LAK run on Li2MnN2 in No. 164 finished: atomic volume = 8 Å³ per atom
DFT-PBE run on NbSn3O8 in R-3m, at 2.5 GPa finished: atomic volume = 12 Å³ per atom
DFT-PBE run on HfNb3Si3Ge in No. 6, ε_[010] = -0.5%, uniaxial finished: atomic volume = 16 Å³ per atom
DFT-PBE run on MnHgSe2 in No. 8, ε_[001] = +1%, uniaxial finished: atomic volume = 28 Å³ per atom
DFT-PBE run on Na3ScCl6 in P21/c, -0.8% biaxial strain in the (001) plane finished: atomic volume = 24 Å³ per atom
DFT (LDA) run on B2 CoFe finished: atomic volume = 11 Å³ per atom; vs experiment: volume 11.66 Å³/atom (diffraction)
PET-OMat-S+D3(BJ) (machine-learned potential) run on orthorhombic NbPO5, ε_[100] = -1%, uniaxial finished: atomic volume = 15 Å³ per atom; vs experiment: unstrained NbPO5 (Pnma): volume 14.25 Å³/atom (diffraction)
DFT (LDA) run on alpha-SnO in No. 129 finished: atomic volume = 17 Å³ per atom; vs experiment: volume 18.13 Å³/atom (296 K, diffraction)
DFT-PBEsol run on HgZnSTe in No. 156, ε_biax = +0.75% in the (0001) plane finished: atomic volume = 27 Å³ per atom
DFT-PBE run on ZnTe in No. 216 finished: atomic volume = 30 Å³ per atom; vs experiment: volume 28.22 Å³/atom (diffraction)
PET-MAD-S 1.6 (machine-learned potential) run on Ta3AlC2 MAX phase finished: atomic volume = 13 Å³ per atom; vs experiment: volume 13.32 Å³/atom (293 K, diffraction)
DFT-PBE run on HfVN2 in No. 123, ε_[100] = -1.2%, uniaxial (remark: not the ground state) finished: atomic volume = 10 Å³ per atom
PET-MAD-S 1.6 (machine-learned potential) run on CdCuZnTe3 in No. 44, ε_[010] = -0.5%, uniaxial finished: atomic volume = 29 Å³ per atom
DFT-PBEsol run on Y2PdZnSn4 in P4/mmm finished: atomic volume = 22 Å³ per atom
DFT-PBE run on CrTaSe4 in No. 65 finished: atomic volume = 23 Å³ per atom
GFN1-xTB (tight binding) run on ordered AlP0.75As0.25 in No. 6, ε_biax = +0.75% in the (100) plane finished: atomic volume = 22 Å³ per atom